Computed values

Si$_5$C$_3$Ge$_2$ in R3m, biaxial ε$_∥$ = -0.5%, (0001) plane; DFT-PBEsol; density of states N(E) averaged over approximately E$_F$ ± 0.2 eV: 0.239 states/eV per atom
Ga7P6As in R3m; GFN1-xTB (tight binding); atomic volume: 23 Å³/atom
Al3B5As8 in Cm, +2% biaxial strain in the (010) plane; PET-MAD-S 1.6 (machine-learned potential); energy relative to the unstrained structure: 8.852 meV atom⁻¹; mean in-plane stress σ$_∥$ (positive = tensile): 3.863 GPa
YAlN$_2$ in Pm, lattice parameters set to ScAlN$_2$ values; DFT-PBE (remark: doubtful: the gap is so narrow that the bands may be inverted); conduction-band effective mass: 0.24 m_0
LaH$_3$ in Fm-3m, ε = +1% along [110], all other strain components zero; MACE-MPA-0 (machine-learned potential) (remark: without LO-TO splitting); highest-frequency Γ mode without LO–TO splitting: 960 1/cm
W$_2$Mo$_2$Ge$_3$Si$_5$ in Pm, ε_[010] = +1%, uniaxial; DFT-PBEsol (remark: doubtful: the average over energy may be far from the value at the Fermi level itself, and can even change the other way); density of states N(E) averaged over approximately E$_F$ ± 0.4 eV: 0.167 states/eV per atom
CaPt$_5$ in P6/mmm; DFT-PBEsol; atomic volume: 18 Å³/atom
La2O3 in Pbcn; DFT-PBE; atomic volume: 17 Å³/atom; vs measured: La2O3 (Ia-3): volume 18.62 Å³/atom (diffraction)
Ta$_2$SiTe$_2$, 2D sheet; PET-OMAD-S (machine-learned potential); average two-dimensional elastic modulus E$_{2D}$: 92.21 N/m
HfTiGe$_2$ in P2$_1$/m; DFT-PBE; atomic volume: 17 Å³/atom
delta-TiN, ε_[111] = +1.5%, uniaxial; DFT-PBEsol; density of states N(E) averaged over approximately E$_F$ ± 0.2 eV: 0.405 states/eV per atom; mean Fermi velocity ⟨v$_F$⟩: 7.288 10⁵ m/s; energy relative to the unstrained structure: 2.728 meV atom⁻¹; uniaxial stress σ (positive in tension): 6.240 GPa
Ba$_3$ZrTi$_2$O$_9$ in P4/mmm, biaxial ε$_∥$ = -1%, (001) plane; DFT-PBEsol; computed lowest direct bandgap: 1.958 eV